Calculations on Sr$_2$MnO$_3$Cl (P4/nmm) (nonmagnetic calculation) with DFT-LDA yield a density of states within about 0.4 eV of the Fermi energy of 0.673 states/eV per atom.
Calculations on AgCu2Al (R-3m) with PET-OMat-S (machine-learned potential) yield a formation energy of -0.08 eV/atom.
With PBEsol+D3(BJ), we obtain for a 2D slab of Bi$_2$Se$_2$Te (in-plane strain: -1.5%, biaxial) a strain energy E$_s$ of 3.946 meV atom⁻¹ and an average in-plane stress σ$_{2D}$ (+ tensile, − compressive) of -1.315 N/m.
With DFT (PBE), we obtain for Sr$_2$LaBiO$_6$ (P4/mmm) a calculated E$_g$ of 0.00 eV.
With GLLB-SC, we obtain for BaCa2Sb2 (P-3m1) a directionally averaged hole effective mass (harmonic mean) of 0.563 m_e.
Calculations on GaIn$_6$As$_5$Sb$_2$ (R3m) with PET-MAD-S 1.6 (machine-learned potential) yield a volume per atom of 29.4 Å³/atom.
Calculations on CdIn$_2$GeO$_6$ (P$\bar{6}$m2) with r2SCAN+D3(BJ) yield a density of states within about 0.2 eV of the Fermi energy of 0.083 states/eV per atom.
With PBE0, we obtain for SnSi$_3$C$_4$ (P3m1) (+1.5% (0001) biaxial strain) a calculated smallest valence-to-conduction band gap at the same k-point of 4.397 eV.
Calculations on VS$_2$ (vanadium(IV) sulfide) (P$\bar{3}$m1) with DFT-LDA yield a density of states within about 0.2 eV of the Fermi energy of 0.640 states/eV per atom and an average band velocity magnitude at E$_F$ of 3.661 10⁵ m/s.
With HSE06@PBE, we obtain for β-trisilicon tetranitride (+2% (0001) biaxial strain) a calculated smallest valence-to-conduction band gap at the same k-point of 5.878 eV. Experiment gives unstrained Si3N4 (γ, spinel, Fd-3m) a band gap of 5.05 eV.
Calculations on C15 TaV$_2$ (uniaxial ε_[111] = +1.6%, ε$_⊥$ = 0) with DFT (PBEsol) yield a mean nearest-neighbour distance of 2.642 Å, a shortest Ta–neighbor distance in the first coordination shell of 2.925 Å and a distance from tantalum to the furthest atom in its first coordination sphere of 3.100 Å.
Calculations on IrPtSi$_2$ (Pmn2$_1$) (uniaxially strained by +0.5% along [100]) with DFT (PBEsol) yield a density of states within about 0.2 eV of the Fermi energy of 0.131 states/eV per atom.
With SevenNet-0 (machine-learned potential), we obtain for LaYGa2O6 (P4/mmm) (on the lattice of LaYAl2O6) a G$_{VRH}$ of 95.17 GPa, a Hill-averaged Young's modulus of 255.1 GPa, a c$_{11}$ of 415.9 GPa, a c$_{12}$ of 194.5 GPa, a c$_{13}$ of 186.3 GPa and a c$_{33}$ of 426.8 GPa.
With DFT (PBEsol), we obtain for NaLaHf2O6 (Amm2) a calculated E$_g$ of 3.75 eV.
With PET-MAD-S 1.6 (machine-learned potential), we obtain for LiMgPtSn (F$\bar{4}$3m) (remark: without LO-TO splitting) a maximum zone-center phonon frequency (no LO-TO splitting) of 347 1/cm.
With r2SCAN meta-GGA, we obtain for FeCoSi$_4$ (Imma) a density of states within about 0.4 eV of the Fermi energy of 0.545 states/eV per atom and an energy relative to the R$\bar{3}$m ordering of 2.158 meV atom⁻¹.
With DFT (PBE), we obtain for Ba$_2$SnPbO$_6$ (Fm$\bar{3}$m) (+2% (001) biaxial strain) a lowest q = 0 optical phonon frequency ν$_{opt}$ (minus sign if imaginary) of -142.8 1/cm.
Calculations on Sn3As2 (Pn-3m) with DFT (PBEsol) yield a lattice parameter along the a axis of 6.687 Å, a D$_{calc}$ of 5.619 g cm⁻³, a mean nearest-neighbour distance of 2.896 Å, a shortest Sn–neighbor distance in the first coordination shell of 2.896 Å and a distance from tin to the furthest atom in its first coordination sphere of 2.896 Å.
With SevenNet-l3i5 (machine-learned potential), we obtain for Hg$_4$Se$_3$Te (P3m1) (cell parameters taken from Cd$_4$Se$_3$Te) a bulk modulus of 44 GPa.
Calculations on BiO$_2$ (dibismuth tetroxide) (I4$_1$/amd) with r2SCAN+rVV10 yield a volume per atom of 17.5 Å³/atom. Experiment gives BiO2 (P21/m) a volume of 23.80 Å³/atom (298 K, diffraction).
With DFT (PBEsol), we obtain for YBi2O4Cl (P4/mmm) (+1.5% biaxial strain in the (110) plane) (remark: without LO-TO splitting) a maximum zone-center phonon frequency (no LO-TO splitting) of 526 1/cm.
With PBE0, we obtain for cubic SrTiO3 (Pm-3m) (+1.6% biaxial strain in the (001) plane) a calculated smallest valence-to-conduction band gap at the same k-point of 4.339 eV. As measured, unstrained SrTiO3 (Pm-3m) has a smallest direct gap of 3.74 eV (photoelectrolysis quantum efficiency).
Calculations on ZrSiC$_2$ (P6$_3$mc) with DFT (PBE) yield a formation energy of -0.04 eV/atom.
With DFT (PBE), we obtain for SnSi$_6$C$_7$ (I$\bar{4}$m2) (+2% (001) biaxial strain) a CBM effective mass of 0.39 m_e.
Calculations on CsSrBr$_3$ (cesium strontium bromide) (P1) (pressurized to 1 GPa) with PBE+D3(BJ) (remark: doubtful) yield a directionally averaged hole effective mass (harmonic mean) of 1.643 m_e.
With PBE+D3(BJ), we obtain for NbWS$_3$Se (C2/m) (+1.5% (100) biaxial strain) a strain energy E$_s$ of 5.601 meV atom⁻¹ and an average in-plane normal stress (+ tensile, − compressive) of 3.400 GPa.
With DFT-LDA, we obtain for CrGe$_2$S$_3$ (Immm) (uniaxially strained by -1.2% along [001]) a calculated E$_g$ of 0.00 eV.
With DFT (PBE), we obtain for HgCd7S6Se2 (Cm) a CBM effective mass of 0.08 m_e.
Calculations on PtNi3Pd2Si2 (Pm) with DFT (PBE) yield a volume per atom of 12.9 Å³/atom.
Calculations on monoclinic ReMo$_{3}$S$_{6}$Se$_{2}$ (Cm, #8) with r2SCAN+D3(BJ) yield a lattice parameter along the a axis of 25.67 Å, a unit cell dimension b of 3.193 Å, a c-axis length of 5.537 Å, a D$_{calc}$ of 6.175 g cm⁻³, a mean nearest-neighbour distance of 2.409 Å and a β (conventional cell) of 102.4 degrees.
With DFT (PBEsol), we obtain for SrAgNiAs2 (I-4m2) (+2% biaxial strain in the (001) plane, other dimensions held) a calculated E$_g$ of 0.00 eV.
Calculations on BeAu (Pm$\bar{3}$m) with PET-OMat-S (machine-learned potential) (remark: without LO-TO splitting) yield a maximum zone-center phonon frequency (no LO-TO splitting) of 258 1/cm.